Simulation summary

GGA-PBEsol gives hexagonal GaPdZr (P-6m2) (on the lattice of NbPdGa) a theoretical VBM–CBM gap of 0.00 eV.

HSE06 hybrid DFT gives rhombohedral TiMoZrTe6 (R3) a theoretical VBM–CBM gap of 0.00 eV.

DD-r2SCANH predicts that orthorhombic SiTeS (Ima2) has a theoretical VBM–CBM gap of 2.35 eV.

HSEsol gives Zr4TiCu (P4/mmm) a theoretical VBM–CBM gap of 0.00 eV.

AM05 gives monoclinic ZrHf2S6 (Cm) (-1% uniaxial strain along [100]) a theoretical VBM–CBM gap of 0.98 eV.

r2SCAN meta-GGA predicts that Al4As3Sb (Pmm2) (at 4.5 GPa) has a theoretical VBM–CBM gap of 1.04 eV.

rev-vdW-DF2 predicts that Mo8NbW (P-1) has a theoretical VBM–CBM gap of 0.00 eV.

HSE06 hybrid DFT predicts that In3GaP2As2 (Amm2) (+1.12% shear strain between [100] and [010]) has a theoretical VBM–CBM gap of 0.77 eV.

DFT-LDA predicts that BaIn2 (Fd-3m) has a theoretical VBM–CBM gap of 0.00 eV.

HSE06 hybrid DFT gives monoclinic Pt2K4Se3S (C2) a theoretical VBM–CBM gap of 2.05 eV.

HISS predicts that tetragonal Al4GaAs4Sb (I-4m2) has a theoretical VBM–CBM gap of 1.96 eV.

HSE06 hybrid DFT predicts that trigonal W3S2Se4 (P3m1) has a theoretical VBM–CBM gap of 0.00 eV.

DFT-LDA gives trigonal GeSiC (P3m1) (-3% uniaxial strain along [0001], other dimensions held) a theoretical VBM–CBM gap of 0.00 eV.

HSE06 hybrid DFT predicts that orthorhombic Cu2RaCl6 (Immm) (on the lattice of RaAg2Cl6) (remark: doubtful: it relaxed to a cell whose proportions differ from the given one's by over 8%) has a theoretical VBM–CBM gap of 0.00 eV.

HSE06 hybrid DFT gives rhombohedral ordered In1.5Ga0.5Se3 (R3) (on the lattice of In3GaS6) a theoretical VBM–CBM gap of 1.06 eV.

HSE06+D3(BJ) gives tetragonal SnTi4GeAs2Te4 (I-42m) (at 4.5 GPa) a theoretical VBM–CBM gap of 0.00 eV.

Experiment gives unstrained BiSeI (SbSI type, Pnma) a band gap of 1.32 eV. r2SCAN+D3(BJ) predicts that BiSeI (C2/m) (on the lattice of BiSI) has a theoretical VBM–CBM gap of 1.45 eV.

r2SCAN meta-GGA gives tetragonal Mn3VNb2 (P4/mmm) (+1% biaxial strain in the (110) plane) a theoretical VBM–CBM gap of 0.00 eV.

DD-PBE0+SOC gives NaYO2 (P63/mmc) a theoretical VBM–CBM gap of 6.71 eV.

HSE06 hybrid DFT predicts that cubic ZrAg3KSe4 (P-43m) (+1.6% uniaxial strain along [110], other dimensions held) has a theoretical VBM–CBM gap of 2.07 eV.

GGA-PBEsol predicts that Sr2MgS3 (P-3m1) has a theoretical VBM–CBM gap of 2.30 eV.

AM05+SOC predicts that cubic AlMoMnW (F-43m) has a theoretical VBM–CBM gap of 0.00 eV.

HSE06 hybrid DFT predicts that trigonal GePb2Te3 (P-3m1) has a theoretical VBM–CBM gap of 1.00 eV.

GGA-PBEsol gives rhombohedral GaNb2TiC3 (R3m) a theoretical VBM–CBM gap of 0.00 eV.

In the lab, Mg0.5Zn0.5O (alloy) shows a band gap of 4.5 eV (film). PBEsol+D3 gives rhombohedral ordered Mg0.5Zn0.5O (R3m) (+2.4% biaxial strain in the (10-10) plane) a theoretical VBM–CBM gap of 1.47 eV.

GGA-PBEsol predicts that tetragonal Ti2Ta3 (I4/mmm) has a theoretical VBM–CBM gap of 0.00 eV.

Measurements on MgTa2O6 (P42/mnm) find an optical gap of 4.28 eV (at an unstated temperature, from the absorption edge in transmission, on a single crystal). HSE12s+SOC gives monoclinic magnesium tantalate (C2/m) (remark: doubtful: the cells may differ in a second way, such as a distortion that only some of them made, so their differences needn't come from the stated change) a theoretical VBM–CBM gap of 6.48 eV.

LAK gives tetragonal NiCrBaAs2 (I-4m2) (at 8 GPa) (remark: doubtful) a theoretical VBM–CBM gap of 0.00 eV.

DFT-LDA gives hexagonal AlInPt2Ag4 (P-6m2) a theoretical VBM–CBM gap of 0.00 eV.

Experimentally, MoAs2 (C2/m) has a band gap of 0 eV (a metal, no gap). HSE12s gives hexagonal molybdenum diarsenide (P6_3/mmc) a theoretical VBM–CBM gap of 0.00 eV.

DD-r2SCANH gives hexagonal CaRbAt3 (P6_3/mmc) a theoretical VBM–CBM gap of 4.49 eV.

BEEF-vdW predicts that BaAu2SnTe2Se2 (C2) has a theoretical VBM–CBM gap of 0.88 eV.